Computed values

[PBE] CrAlHfN3 in I4mm: total magnetic moment per atom = 0.40 μB/atom
[PBEsol] Ge7Si in P-43m, No. 215: length of lattice vector a = 5.652 Å, ρ = 4.935 g/cm3, avg. NN distance rNN = 2.433 Å, shortest Ge–neighbor distance in the first coordination shell = 2.419 Å, longest Ge–neighbour distance in the first coordination sphere = 2.457 Å
[LDA] HfO2 in P42/nmc, +2% uniaxial strain along [001]: atomic volume = 10.7 Å³/atom [measured: unstrained HfO2 (P21/c): volume = 11.53 Å³/atom (diffraction)]
[PBE] LaMn2Ag3 intermetallic in P6/mmm, No. 191: total magnetic moment per atom = 1.29 μB/atom
[PET-OMat-S (machine-learned potential)] Ag5NiSn2 intermetallic in Pm, No. 6: Voigt–Reuss–Hill shear modulus = 19.20 GPa, Young's modulus (Voigt–Reuss–Hill average) = 53.10 GPa
[PBEsol] ScCuCdAl intermetallic in F-43m, No. 216: atomic volume = 16.8 Å³/atom
[r2SCAN] thallium cobalt rhodium fluoride TlCoRhF6 in P42nm, No. 102: largest local magnetic moment (spin contribution) = 2.760 μB
[PBE] fcc Ir in Fm-3m: atomic volume = 14.5 Å³/atom [measured: volume = 14.15 Å³/atom (diffraction)]
[PBE] C5Si4Sn in P3m1, No. 156, biaxial ε∥ = -1.2%, (0001) plane: strain energy Es = 5.414 meV per atom, ⟨σ∥⟩ (tension positive) = -6.143 GPa
[HSE06@PBE] lead tin fluoride in C2221, No. 20, biaxial ε∥ = -1%, (010) plane: theoretical electronic band gap = 4.09 eV [measured: unstrained PbSnF4 (fluorite, Fm-3m): band gap = 3.5 eV (quenched to room temperature)]
[LDA (VWN)] potassium titanium sulfide KTiS2 in R-3m, No. 166: DOS near EF (about ±0.2 eV) = 0.771 states/eV per atom, avg. Fermi velocity vF = 2.392 10⁵ m/s, spin polarisation in the vicinity of the Fermi level = 14.73 %, largest local magnetic moment (spin contribution) = 0.246 μB
[HSE06@PBE] aluminum arsenide, -3% biaxial strain parallel to (001), zero out-of-plane strain: theoretical electronic band gap = 1.95 eV [measured: unstrained AlAs (F-43m): band gap = 2.2 eV (298 K)]
[PBEsol] tin disulfide, isolated sheet: avg. NN distance rNN = 2.568 Å, out-of-plane distance between the outermost atoms = 2.949 Å, length of lattice vector a = 3.641 Å, ⟨d⟩ from the Sn site to its 6 NNs = 2.568 Å
[PET-OMat-S (machine-learned potential)] P4Si3 in P63/m, No. 176: atomic volume = 21.8 Å³/atom
[LDA] CGe2Si2Sn in Imm2, No. 44, uniaxial strain ∥ [010]: +0.8%: DOS near EF (about ±0.2 eV) = 0.021 states/eV per atom, strain energy Es = 0.608 meV per atom, uniaxial normal stress (compression negative) = 1.364 GPa
[r2SCAN] hafnium niobium silicide Hf3Nb3Si2 in R32, No. 155: DOS near EF (about ±0.2 eV) = 1.112 states/eV per atom